DFT results

| Crystal | Space group | Method | Equilibrium volume predicted by a machine-learned interatomic potential [Å^3/atom] | Formation energy ΔE_f with structures relaxed and evaluated by a machine-learned interatomic potential [eV per atom] | Machine-learned force field energy above the hull of competing phases at MLFF-optimised geometries [meV atom⁻¹] | expt. |
|---|---|---|---|---|---|---|
| Bi2Zn2Te5 | P2/m | the learned potential PET-MAD, at its own relaxed structure and not DFT's | 33.34 | -0.376 | 50 | - |
| IrZn5 | R32 | the learned potential PET-MAD, at its own relaxed structure and not DFT's | 13.76 | -0.232 | 23 | - |
| InMo2O6 | C2/m | the learned potential PET-MAD, at its own relaxed structure and not DFT's | 11.66 | -2.045 | -6 | - |
| Zn3MoO6 | P1 | the learned potential PET-MAD, at its own relaxed structure and not DFT's | 13.19 | -1.681 | 176 | - |
| AgTa2Se4 | P63/mmc | the learned potential PET-MAD, at its own relaxed structure and not DFT's | 22.95 | -0.762 | 36 | - |
| Sc2Te3 | P3_112 | the learned potential PET-MAD, at its own relaxed structure and not DFT's | 30.20 | -1.412 | 49 | Sc2Te3 (Fddd): volume 29.41 Å³/atom (298 K, diffraction) |
| Mg7Ni5Sb2 | P-3m1 | the learned potential PET-OMATPES, at its own relaxed structure and not DFT's | 19.08 | -0.154 | 125 | - |
| Mg5Si6 | C2/m | the learned potential PET-MAD, at its own relaxed structure and not DFT's | 17.92 | 0.066 | 207 | - |
| CsMn2SbBr2 | P-1 | the learned potential PET-OMATPES, at its own relaxed structure and not DFT's | 33.09 | -1.042 | 104 | - |
| Y2MoO6 | Ccce | the learned potential PET-MAD, at its own relaxed structure and not DFT's | 12.90 | -3.208 | 12 | Y2MoO6 (C2/c): volume 12.70 Å³/atom (diffraction) |
| Sr2C3 | Immm | the learned potential PET-MAD, at its own relaxed structure and not DFT's | 19.57 | -0.160 | 25 | - |
| BaCoNbN3 | P21/m | the learned potential PET-OMATPES, at its own relaxed structure and not DFT's | 15.90 | -0.660 | 185 | - |
| Ba2PdMoTe4 | P-1 | the learned potential PET-MAD, at its own relaxed structure and not DFT's | 32.87 | -1.035 | 226 | - |
| SrY2ZnO5 | Cmc2_1 | the learned potential PET-MAD, at its own relaxed structure and not DFT's | 14.21 | -3.135 | 74 | - |
| KBC2O6 | C2 | the learned potential PET-MAD, at its own relaxed structure and not DFT's | 12.07 | -1.846 | 18 | - |
| LaAsS3 | P21/m | the learned potential PET-MAD, at its own relaxed structure and not DFT's | 23.02 | -1.367 | -1 | - |